Task: estimate the r²SCAN result for K2In2RuO6 (C2/m).
Answer: theoretical band gap 0.27 eV

Task: estimate the HSE06 result for Ba2AuAs3 (Fmmm).
Answer: theoretical band gap 0.00 eV

Task: estimate the HSE06 result for Cs2LiAsS4 (Cmc21).
Answer: theoretical band gap 2.99 eV

Task: estimate the HSE06 result for CrS2O8Br (C2/m, No. 12).
Answer: theoretical band gap 0.13 eV

Q: What does r²SCAN give for InAg2Tb (Fm-3m, No. 225) (remark: 4f levels left out)?
A: The theoretical band gap is 0.00 eV.

Q: What does r2SCAN+U give for BaFeNpO5 (C2/c)?
A: The theoretical band gap is 0.76 eV.

Q: What does r²SCAN give for Mn2Li14S9 (P-3, No. 147)?
A: The theoretical band gap is 2.86 eV.

Q: What does HSE06 give for Rb2GeOSe2 (P-1, No. 2)?
A: The theoretical band gap is 3.29 eV.

Q: What does HSE06 give for ULi2I6 (P-31c, No. 163)?
A: The theoretical band gap is 2.60 eV.

Task: estimate the HSE06 result for TaK2Br6 (P21/c, No. 14).
Answer: theoretical band gap 1.21 eV

Q: What does HSE06 give for ScBi2K3Se6 (C2/m, No. 12)?
A: The theoretical band gap is 2.28 eV.

Task: estimate the HSE06 result for Ru2MgNa3O6 (P-1, No. 2).
Answer: theoretical band gap 1.38 eV

Task: estimate the r²SCAN result for AlCu2PdSc4 (R-3m, No. 166).
Answer: theoretical band gap 0.00 eV

Q: What does r2SCAN+rVV10 give for Ba2As2Se5 (Cc, No. 9)?
A: The theoretical band gap is 0.00 eV.
As measured, Ba2As2Se5 (monoclinic Ba2As2Se5 type, P21) has a band gap of 1.45 eV (powder, diffuse reflectance).

Q: What does GW (G₀W₀@r2SCAN) give for RuFeBa2O6 (Fm-3m, No. 225)?
A: The theoretical band gap is 1.63 eV.

Task: estimate the r2SCAN+rVV10 result for K3ScCl6 (P21/c).
Answer: theoretical band gap 4.43 eV

Q: What does r²SCAN give for Zr4IrPt (P4/mcc)?
A: The theoretical band gap is 0.00 eV.

Q: What does r²SCAN give for Tl2Pt3 (P63/mmc, No. 194)?
A: The theoretical band gap is 0.00 eV.
Experimentally, it has a band gap of 0 eV (a metal, no gap).

Q: What does HSE06 give for PtCa2Si (Amm2, No. 38)?
A: The theoretical band gap is 0.00 eV.

Task: estimate the r²SCAN result for SnCo2Sc8 (C2/m, No. 12).
Answer: theoretical band gap 0.00 eV

Q: What does r2SCAN+U give for CoCeTlF6 (P-31c, No. 163)?
A: The theoretical band gap is 2.15 eV.

Task: estimate the GW (G₀W₀@r2SCAN) result for HP-bismuth trioxide (P31c, No. 159).
Answer: theoretical band gap 2.82 eV
In the lab, Bi2O3 (cubic) shows a band gap of 2.9 eV (300 K, approximate).

Q: What does r2SCAN+rVV10 give for Cs2SiOS2 (P-1, No. 2)?
A: The theoretical band gap is 3.80 eV.

Q: What does HSE06 give for InPbAg2Cl8 (P2/m, No. 10)?
A: The theoretical band gap is 0.00 eV.

Task: estimate the HSE06 result for Ga3Fe2Y3O12 (Ia-3d, No. 230).
Answer: theoretical band gap 4.06 eV

Q: What does r²SCAN give for MoNb4Sb4 (I4/m, No. 87)?
A: The theoretical band gap is 0.00 eV.

Task: estimate the HSE06 result for RaNaBO3 (C2/m, No. 12).
Answer: theoretical band gap 5.24 eV

Q: What does HSE06 give for BiMgO2F (P21/m)?
A: The theoretical band gap is 4.87 eV.

Q: What does HSE06 give for K2Pb3(CO3)3F2 (P63/mmc)?
A: The theoretical band gap is 4.64 eV.
Measurements on K2Pb3(CO3)3F2 (P63/mmc) find an optical gap of 4.32 eV (powder, UV-vis diffuse reflectance).

Task: estimate the r²SCAN result for Ga3MgCa2 (Cm, No. 8).
Answer: theoretical band gap 0.00 eV

Task: estimate the HSE06 result for (NH4)2HPO3·H2O (P21/c, No. 14).
Answer: theoretical band gap 7.27 eV

Task: estimate the r²SCAN result for Sc6Co2In (Immm).
Answer: theoretical band gap 0.00 eV